Crystal & Symmetry & System & Functional & Remark & Result & experiment \\
\hline
CoIr$_3$Sn$_4$ & R3 & - & RPBE & doubtful: it includes the strain energy of another functional's geometry & formation energy 0.01 eV per atom & - \\
L10 PtMn & - & under uniaxial strain of +2% in the [001] direction & PET-OMat-S (machine-learned potential) & doubtful: it relaxed to a cell whose proportions differ from the given one's by over 8% & volume 15.0 Å³ per atom & unstrained PtMn (P4/mmm): volume 14.66 Å³/atom (diffraction) \\
Fe & I4/mmm & -2.4% biaxial strain in the (110) plane & MEAM (force field) & - & volume 11.7 Å³ per atom & unstrained Fe (Im-3m): volume 11.78 Å³/atom (diffraction) \\
NiAs-type MoN & P63/mmc & +4.5% shear strain between [1-100] and [11-20] & DFT (PBE) & - & density of states within about 0.2 eV of the Fermi level 0.477 states/eV per atom; mean Fermi velocity 6.927 10⁵ m/s & - \\